Simulation summary

According to hybrid DFT (HSE06), C$_{14}$H$_{18}$O$_7$ (P2$_1$) has a computed E$_g$ (direct) of 5.63 eV and a computed E$_{gap}$ with SO coupling of 5.61 eV. At the hybrid DFT (HSE06) level, CsK$_2$LiBr$_4$ (Cmcm) shows a computed E$_g$ (direct) of 5.59 eV, a computed E$_{gap}$ with SO coupling of 5.44 eV and a computed min. direct gap (incl. SOC) of 5.44 eV. At the DFT (r2SCAN) level, Na$_2$SrZn$_2$S$_4$ (C2/m) shows a computed E$_g$ (direct) of 2.78 eV. At the hybrid DFT (HSE06) level, TlNbCl$_6$ (C2/c) shows a computed E$_g$ (direct) of 3.17 eV, a computed E$_{gap}$ with SO coupling of 3.13 eV and a computed min. direct gap (incl. SOC) of 3.13 eV. At the r²SCAN+rVV10 level, CeP2S6 (P42/m) shows a computed E$_g$ (direct) of 1.01 eV. According to hybrid DFT (HSE06), dysprosium oxymolybdate (C2/c) (remark: 4f levels left out) has a computed E$_g$ (direct) of 3.35 eV. At the DFT (r2SCAN) level, Sr2AgWO6 (C2/m) shows a computed E$_g$ (direct) of 0.75 eV and a computed E$_{gap}$ with SO coupling of 0.63 eV. According to DFT (r2SCAN), ordered Cs$_{0.75}$Li$_{0.25}$F (C2/m) has a computed E$_g$ (direct) of 6.68 eV. According to hybrid DFT (HSE06), SrYAgBr$_6$ (P-31c) has a computed E$_g$ (direct) of 4.74 eV and a computed E$_{gap}$ with SO coupling of 4.65 eV. According to hybrid DFT (HSE06), LiYI$_4$ (P2/m) has a computed E$_g$ (direct) of 3.01 eV, a computed E$_{gap}$ with SO coupling of 2.68 eV and a computed min. direct gap (incl. SOC) of 2.68 eV. At the r²SCAN+rVV10 level, LiTlAg$_2$Br$_6$ (R3) shows a computed E$_g$ (direct) of 0.65 eV and a computed E$_{gap}$ with SO coupling of 0.65 eV. According to hybrid DFT (HSE06), Na2LiUS4 (P2/m) has a computed E$_g$ (direct) of 2.38 eV. At the hybrid DFT (HSE06) level, C$_{13}$H$_7$Cl$_2$FO$_2$ (P2$_1$) shows a computed E$_g$ (direct) of 3.68 eV and a computed E$_{gap}$ with SO coupling of 3.68 eV. According to hybrid DFT (HSE06), C18H16 (C2/c) has a computed E$_g$ (direct) of 3.29 eV and a computed E$_{gap}$ with SO coupling of 2.96 eV. At the hybrid DFT (HSE06) level, InVI$_2$F (P4/mmm) shows a computed E$_g$ (direct) of 0.91 eV and a computed E$_{gap}$ with SO coupling of 0.83 eV. At the hybrid DFT (HSE06) level, Sr$_2$LuTaO$_6$ (P2$_1$/c) shows a computed E$_g$ (direct) of 5.49 eV, a computed E$_{gap}$ with SO coupling of 5.37 eV and a computed min. direct gap (incl. SOC) of 5.37 eV. According to DFT (r2SCAN), NaPuSiS4 (P-1, #2) has a computed E$_g$ (direct) of 0.83 eV and a computed E$_{gap}$ with SO coupling of 0.65 eV. According to hybrid DFT (HSE06), K$_4$(H$_6$TeO$_6$)(P$_4$O$_{12}$)·2H$_2$O (C2/c) has a computed E$_g$ (direct) of 6.00 eV, a computed E$_{gap}$ with SO coupling of 5.95 eV and a computed min. direct gap (incl. SOC) of 6.01 eV. According to hybrid DFT (HSE06), Li$_4$FeTeO$_6$ (C2) has a computed E$_g$ (direct) of 2.83 eV and a computed E$_{gap}$ with SO coupling of 2.44 eV. According to hybrid DFT (HSE06), AuTiF$_6$ (P-1) has a computed E$_g$ (direct) of 3.10 eV and a computed E$_{gap}$ with SO coupling of 2.89 eV. At the hybrid DFT (HSE06) level, Ba$_2$CaP$_2$ (P2$_1$/c) shows a computed E$_g$ (direct) of 2.18 eV and a computed E$_{gap}$ with SO coupling of 2.18 eV. According to hybrid DFT (HSE06), trisilver arsenate (R3c) has a computed E$_g$ (direct) of 1.56 eV and a computed E$_{gap}$ with SO coupling of 1.40 eV. In the lab, Ag3AsO4 (P-43n) shows an optical gap of 1.55 eV (from a Tauc plot for direct transitions, at an unstated temperature, by diffuse reflectance, on a powder) and a band gap of 1.55 eV (powder, diffuse reflectance). According to hybrid DFT (HSE06), MgSnTeO6 (P-31c) has a computed E$_g$ (direct) of 3.14 eV, a computed E$_{gap}$ with SO coupling of 3.12 eV and a computed min. direct gap (incl. SOC) of 3.15 eV. According to hybrid DFT (HSE06), double perovskite NaLaFeWO$_6$ has a computed E$_g$ (direct) of 2.43 eV and a computed E$_{gap}$ with SO coupling of 2.29 eV. According to hybrid DFT (HSE06), In2AlF9 (P321) has a computed E$_g$ (direct) of 7.12 eV and a computed E$_{gap}$ with SO coupling of 6.98 eV. According to hybrid DFT (HSE06), Sr$_6$Rh$_5$O$_{15}$ (R32) has a computed E$_g$ (direct) of 1.54 eV. At the hybrid DFT (HSE06) level, ZnV$_3$O$_8$ (P2$_1$/m) shows a computed E$_g$ (direct) of 2.11 eV. At the r²SCAN+rVV10 level, Rb$_5$AuOBr$_2$ (Cmcm) shows a computed E$_g$ (direct) of 1.73 eV and a computed E$_{gap}$ with SO coupling of 1.63 eV. At the hybrid DFT (HSE06) level, CsNa(SH)$_2$ (I4/m) shows a computed E$_g$ (direct) of 4.52 eV and a computed E$_{gap}$ with SO coupling of 4.40 eV. According to hybrid DFT (HSE06), UCe$_2$Rb$_2$Se$_6$ (C2/m) has a computed E$_g$ (direct) of 2.65 eV. According to hybrid DFT (HSE06), BaHg$_2$F$_8$ (I422) has a computed E$_g$ (direct) of 2.38 eV and a computed E$_{gap}$ with SO coupling of 2.27 eV. At the hybrid DFT (HSE06) level, Ca5(BO3)3F (Cm) shows a computed E$_g$ (direct) of 6.04 eV and a computed E$_{gap}$ with SO coupling of 6.04 eV.